Ta3Ru (Fm-3m) | vdW-DF-cx | theoretical bandgap energy: 0.00 eV
Al3N2As (P6_3mc) | DFT-LDA | theoretical bandgap energy: 0.00 eV
Cs4SnPb3Sb4 (P3m1) | r²SCAN | theoretical bandgap energy: 0.49 eV
Ca6ZrSe8 (Fm-3m), at 1 GPa | PBEsol0 | theoretical bandgap energy: 3.09 eV
Ge5SSeTe3 (Cm) | r²SCAN | theoretical bandgap energy: 0.62 eV
SrPdAuAg (I-4m2), on the lattice of CaPdAuAg | WC | theoretical bandgap energy: 0.00 eV
10H-SiC (P3m1), uniaxial strain ∥ [0001]: -1% | GFN1-xTB (tight binding) | theoretical bandgap energy: 2.31 eV; vs experiment: unstrained SiC (6H, P63mc): band gap = 3.0 eV (300 K)
AgHg2GaSe4 (I-42m), same cell size and shape as AgCd2GaSe4 | vdW-DF-cx | theoretical bandgap energy: 0.00 eV
Ba2LaRuO6 (P-1), at 4 gigapascals | r2SCAN+D3(BJ)-ATM (remark: not the ground state) | theoretical bandgap energy: 0.94 eV
LiNaAl2S4 (I-4) | vdW-DF-cx (remark: doubtful: it relaxed to a cell whose proportions differ from the given one's by over 8%) | theoretical bandgap energy: 3.79 eV
CaY2O4 (Cmcm) | r²SCAN | theoretical bandgap energy: 3.69 eV
Cu2ZnSiS3Se (Cm) | HSE | theoretical bandgap energy: 2.30 eV
MgZn2O3 (I4/mmm), at 3 gigapascals | DD-RSH-CAM | theoretical bandgap energy: 4.87 eV; vs experiment: MgZn2O3 (alloy, P63mc): band gap = 3.99 eV (film, optical transmission)
tetragonal YNbO4 (I41/a) | PBE0 | theoretical bandgap energy: 6.23 eV; vs experiment: YNbO4 (C2/c): optical gap = 4.3 eV (luminescence excitation spectrum)
ZrRu2Si (Fm-3m) | HSE | theoretical bandgap energy: 0.91 eV
CoO (P4_2/mmc) | GGA-PBEsol | theoretical bandgap energy: 0.00 eV
TiAuZn2 (F-43m) | HSE | theoretical bandgap energy: 0.00 eV
Mg2SSe (P-4m2) | HSE | theoretical bandgap energy: 3.85 eV
orthorhombic OsB2 (Pmmn), +2% biaxial strain in the (001) plane | WC | theoretical bandgap energy: 0.00 eV; vs experiment: unstrained OsB2 (orthorhombic, Pmmn): band gap = 0 eV (metallic, no gap)
LaYTa2O8 (P2), +1.2% equibiaxial strain in (001) | DD-RSH-CAM | theoretical bandgap energy: 6.82 eV
Ba2SrH3O3Br3 (R3) | HSE | theoretical bandgap energy: 5.52 eV
CsLiWO4 (I-4) | evGW0@PBEsol | theoretical bandgap energy: 6.95 eV
AgRhS2 (R-3m) | PBEsol+DMFT | theoretical bandgap energy: 1.12 eV
CaLa2SnN (P4/mmm) | HISS | theoretical bandgap energy: 0.00 eV